Computed values

PBEsol gives Cd$_3$ZnSe$_4$ in Pm (uniaxially strained by +1.6% along [100]) a hole eff. mass (directional harmonic avg.) of 0.179 m₀, an energy difference ΔE with respect to the unstrained lattice of 1.314 meV atom⁻¹ and a stress along the uniaxial loading direction (positive for tension) of 1.094 GPa.
PBEsol gives Ge$_5$Si$_3$ in P3m1 (biaxial ε$_∥$ = +2.4%, (0001) plane) a V/N of 22.6 Å³/atom.
r2SCAN predicts that beta-Sn in I4$_1$/amd has a V/N of 27.6 Å³/atom. When it is measured, the volume is 27.05 Å³/atom (diffraction).
PBEsol gives Rb$_3$Ge$_3$Br$_2$ClI$_6$ in Cm (biaxial ε$_∥$ = +0.75%, (001) plane) a V/N of 37.1 Å³/atom.
r2SCAN gives MgTiAgTl in F$\bar{4}$3m a total DOS at the Fermi energy of 0.653 states/eV per atom and a mean magnitude of the group velocity on the Fermi surface of 3.030 10⁵ m/s.
HSE06@PBE predicts that Ge$_4$Se$_3$Te in Pm has a calculated band-gap energy of 0.83 eV.
GFN1-xTB (tight binding) predicts that BP in P6$_3$/mmc has an energy difference ΔE with respect to the zincblende phase of 516.2 meV atom⁻¹.
PBEsol gives Nb2TiVS8 in Cm (+3% biaxial strain in the (001) plane, other dimensions held) a calculated band-gap energy of 0.00 eV.